Simulation summary

Crystal	Symmetry	Case	observed	Method	Remark	Result
CuAu-ordered GaAlN2	P-4m2	-	-	PET-OMAD-S (machine-learned potential)	-	mean κ_lat (T = 300 K) 129.9 W/(m K); lattice thermal conductivity perpendicular to the c axis at 300 K 144.2 W/(m K); c-axis κ_lat at 300 K 101.2 W/(m K); Tr(κ_L)/3 at 300 K with zero isotopic mass variance 138.6 W/(m K)
Mg6ZnO7	R-3m	at 2 GPa	-	r2SCAN	-	mean κ_lat (T = 300 K) 19.46 W/(m K); lattice thermal conductivity perpendicular to the c axis at 300 K 23.24 W/(m K); c-axis κ_lat at 300 K 11.92 W/(m K); Tr(κ_L)/3 at 300 K with zero isotopic mass variance 20.83 W/(m K)
beta-GaS	-	relaxed from P63/mmc	thermal conductivity 10 W/(m K) (single crystal, in the basal plane, 295 K, steady-state heat flow)	r2SCAN+D3(BJ)	-	mean κ_lat (T = 300 K) 26.95 W/(m K); lattice thermal conductivity perpendicular to the c axis at 300 K 39.51 W/(m K); Tr(κ_L)/3 at 300 K with zero isotopic mass variance 29.09 W/(m K)
trigonal AlGaSb2	P3m1, No. 156	superlattice period 3 + 3	-	PET-MAD-S 1.6 (machine-learned potential)	-	mean κ_lat (T = 300 K) 32.35 W/(m K); lattice thermal conductivity perpendicular to the c axis at 300 K 34.63 W/(m K); c-axis κ_lat at 300 K 27.80 W/(m K); Tr(κ_L)/3 at 300 K with zero isotopic mass variance 32.94 W/(m K)
cubic Zn3CdTe4	P-43m, No. 215	-	-	PBEsol	-	mean κ_lat (T = 300 K) 8.081 W/(m K); Tr(κ_L)/3 at 300 K with zero isotopic mass variance 8.305 W/(m K)
zinc blende BN	-	-	thermal conductivity 740 W/(m K) (cubic, 296 K)	rVV10	-	mean κ_lat (T = 300 K) 712.3 W/(m K); Tr(κ_L)/3 at 300 K with zero isotopic mass variance 1530 W/(m K)
hexagonal Mg4Te3Se	P63mc, No. 186	-	-	r2SCAN	-	mean κ_lat (T = 300 K) 9.443 W/(m K); lattice thermal conductivity perpendicular to the c axis at 300 K 8.734 W/(m K); c-axis κ_lat at 300 K 10.86 W/(m K); Tr(κ_L)/3 at 300 K with zero isotopic mass variance 9.873 W/(m K)
MgZnO2	I41/amd	at 7.5 GPa	-	PET-OMAD-S (machine-learned potential)	-	mean κ_lat (T = 300 K) 17.19 W/(m K); lattice thermal conductivity perpendicular to the c axis at 300 K 16.85 W/(m K); c-axis κ_lat at 300 K 17.87 W/(m K); Tr(κ_L)/3 at 300 K with zero isotopic mass variance 17.49 W/(m K)
tetragonal AlGaP2	P-4m2, No. 115	superlattice period 2 + 2	-	PET-OMat-S+D3(BJ) (machine-learned potential)	-	mean κ_lat (T = 300 K) 42.07 W/(m K); lattice thermal conductivity perpendicular to the c axis at 300 K 47.50 W/(m K); c-axis κ_lat at 300 K 31.19 W/(m K); Tr(κ_L)/3 at 300 K with zero isotopic mass variance 43.22 W/(m K)
orthorhombic Al6As5Sb	C222, No. 21	under 1 GPa	-	PET-OMAD-S+D3(BJ) (machine-learned potential)	-	mean κ_lat (T = 300 K) 32.84 W/(m K); Tr(κ_L)/3 at 300 K with zero isotopic mass variance 33.13 W/(m K)
tetragonal Si7C	P-4m2, No. 115	(110) plane strained biaxially by -2.4%	-	PET-OMAD-S (machine-learned potential)	-	mean κ_lat (T = 300 K) 32.38 W/(m K); lattice thermal conductivity perpendicular to the c axis at 300 K 37.12 W/(m K); c-axis κ_lat at 300 K 22.90 W/(m K); Tr(κ_L)/3 at 300 K with zero isotopic mass variance 33.23 W/(m K)
vacancy-ordered double perovskite Cs2PbCl6	Fm-3m, No. 225	-	-	PET-MAD-S 1.6 (machine-learned potential)	-	mean κ_lat (T = 300 K) 0.386 W/(m K); Tr(κ_L)/3 at 300 K with zero isotopic mass variance 0.389 W/(m K)
orthorhombic Hg5SeTe4	Imm2, No. 44	-	HgTe0.8Se0.2 (alloy, zincblende, F-43m): thermal conductivity 0.66 W/(m K) (polycrystal, 293 K, lattice part)	r2SCAN	doubtful	mean κ_lat (T = 300 K) 0.574 W/(m K); Tr(κ_L)/3 at 300 K with zero isotopic mass variance 0.574 W/(m K)
tetragonal Mg2Zn3O5	I-4m2, No. 119	under 6 GPa	-	r2SCAN	-	mean κ_lat (T = 300 K) 28.59 W/(m K); lattice thermal conductivity perpendicular to the c axis at 300 K 34.21 W/(m K); Tr(κ_L)/3 at 300 K with zero isotopic mass variance 30.90 W/(m K)
cubic Li3Bi	-	-	-	PBEsol	-	mean κ_lat (T = 300 K) 2.719 W/(m K); Tr(κ_L)/3 at 300 K with zero isotopic mass variance 2.732 W/(m K)
orthorhombic SiSeS	I212121, No. 24	-	-	PBEsol	-	mean κ_lat (T = 300 K) 5.627 W/(m K); Tr(κ_L)/3 at 300 K with zero isotopic mass variance 5.802 W/(m K)
trigonal GaAlBAs3	P3m1, No. 156	under 2.5 GPa	-	PET-OMat-S (machine-learned potential)	-	mean κ_lat (T = 300 K) 22.41 W/(m K); lattice thermal conductivity perpendicular to the c axis at 300 K 25.18 W/(m K); c-axis κ_lat at 300 K 16.87 W/(m K); Tr(κ_L)/3 at 300 K with zero isotopic mass variance 22.74 W/(m K)
trigonal In2AlP2As	P3m1, No. 156	(0001) plane strained biaxially by -4.5%	-	PET-MAD-S 1.6 (machine-learned potential)	-	mean κ_lat (T = 300 K) 30.64 W/(m K); lattice thermal conductivity perpendicular to the c axis at 300 K 32.46 W/(m K); c-axis κ_lat at 300 K 27.01 W/(m K); Tr(κ_L)/3 at 300 K with zero isotopic mass variance 30.73 W/(m K)
tetragonal Mg3ZnO4	P4/nmm, No. 129	-	-	r2SCAN	-	mean κ_lat (T = 300 K) 20.30 W/(m K); lattice thermal conductivity perpendicular to the c axis at 300 K 22.04 W/(m K); c-axis κ_lat at 300 K 16.82 W/(m K); Tr(κ_L)/3 at 300 K with zero isotopic mass variance 21.05 W/(m K)
InAl2NP2	Imm2	at 4 GPa	-	PET-OMat-S (machine-learned potential)	-	mean κ_lat (T = 300 K) 25.65 W/(m K); Tr(κ_L)/3 at 300 K with zero isotopic mass variance 25.73 W/(m K)
zinc blende MgTe	-	-	-	r2SCAN	-	mean κ_lat (T = 300 K) 19.15 W/(m K); Tr(κ_L)/3 at 300 K with zero isotopic mass variance 20.33 W/(m K)
rhombohedral B2PSb	R3m, No. 160	-	-	PET-OMAD-S (machine-learned potential)	-	mean κ_lat (T = 300 K) 124.9 W/(m K); lattice thermal conductivity perpendicular to the c axis at 300 K 136.6 W/(m K); c-axis κ_lat at 300 K 101.4 W/(m K); Tr(κ_L)/3 at 300 K with zero isotopic mass variance 145.2 W/(m K)
berndtite (SnS2)	P-3m1, No. 164	-	SnS2 (P-3m1): thermal conductivity 3.45 W/(m K) (nanostructure, 16 nm, in the basal plane, 295 K, microfabricated thermoelectric measurement platform)	r2SCAN+D3(BJ)	-	mean κ_lat (T = 300 K) 11.67 W/(m K); lattice thermal conductivity perpendicular to the c axis at 300 K 16.38 W/(m K); Tr(κ_L)/3 at 300 K with zero isotopic mass variance 11.92 W/(m K)
tetragonal KMgP	P4/nmm, No. 129	-	-	r2SCAN	-	mean κ_lat (T = 300 K) 4.813 W/(m K); lattice thermal conductivity perpendicular to the c axis at 300 K 6.147 W/(m K); c-axis κ_lat at 300 K 2.145 W/(m K); Tr(κ_L)/3 at 300 K with zero isotopic mass variance 4.896 W/(m K)
AgAuAl2O4	P-6m2	+3% uniaxial strain along [0001]	-	PET-OMat-S (machine-learned potential)	-	mean κ_lat (T = 300 K) 23.34 W/(m K); lattice thermal conductivity perpendicular to the c axis at 300 K 28.09 W/(m K); c-axis κ_lat at 300 K 13.83 W/(m K); Tr(κ_L)/3 at 300 K with zero isotopic mass variance 23.48 W/(m K)
half-Heusler YNiBi	-	-	-	PET-MAD-S 1.6 (machine-learned potential)	-	mean κ_lat (T = 300 K) 6.466 W/(m K); Tr(κ_L)/3 at 300 K with zero isotopic mass variance 6.526 W/(m K)
trigonal Sr2PbS3	P-3m1, No. 164	-	-	r2SCAN	doubtful	mean κ_lat (T = 300 K) 1.836 W/(m K); c-axis κ_lat at 300 K 1.521 W/(m K); Tr(κ_L)/3 at 300 K with zero isotopic mass variance 1.840 W/(m K)
cubic LiTiRhPb	F-43m, No. 216	-	-	r2SCAN	-	mean κ_lat (T = 300 K) 6.436 W/(m K); Tr(κ_L)/3 at 300 K with zero isotopic mass variance 6.485 W/(m K)
tetragonal Bi2O2Se	I4/mmm, No. 139	(110) plane strained biaxially by -3%	unstrained Bi2O2Se (I4/mmm): thermal conductivity 1 W/(m K) (polycrystal, 295 K, measured total); unstrained Bi2O2Se (I4/mmm): thermal conductivity 1.74 W/(m K) (single crystal, in the basal plane, 300 K, frequency-domain thermoreflectance), thermal conductivity 0.92 W/(m K) (single crystal, along c, 300 K, frequency-domain thermoreflectance)	PET-MAD-S 1.6 (machine-learned potential)	-	mean κ_lat (T = 300 K) 3.605 W/(m K); lattice thermal conductivity perpendicular to the c axis at 300 K 4.297 W/(m K); c-axis κ_lat at 300 K 2.222 W/(m K); Tr(κ_L)/3 at 300 K with zero isotopic mass variance 3.644 W/(m K)
Cu2ZnSiSe4	I-42m	-	-	r2SCAN	doubtful	mean κ_lat (T = 300 K) 5.726 W/(m K); lattice thermal conductivity perpendicular to the c axis at 300 K 5.832 W/(m K); c-axis κ_lat at 300 K 5.512 W/(m K); Tr(κ_L)/3 at 300 K with zero isotopic mass variance 5.790 W/(m K)
diamond-cubic Ge	Fd-3m	-	thermal conductivity 60.2 W/(m K) (diamond, 300 K)	r2SCAN	-	mean κ_lat (T = 300 K) 61.33 W/(m K); Tr(κ_L)/3 at 300 K with zero isotopic mass variance 69.55 W/(m K)
HfO2	P42/nmc	at 2.5 GPa	HfO2 (monoclinic, P21/c) at ambient pressure: thermal conductivity 1.14 W/(m K)	PET-OMat-S+D3(BJ) (machine-learned potential)	-	mean κ_lat (T = 300 K) 5.132 W/(m K); lattice thermal conductivity perpendicular to the c axis at 300 K 5.372 W/(m K); c-axis κ_lat at 300 K 4.654 W/(m K); Tr(κ_L)/3 at 300 K with zero isotopic mass variance 5.138 W/(m K)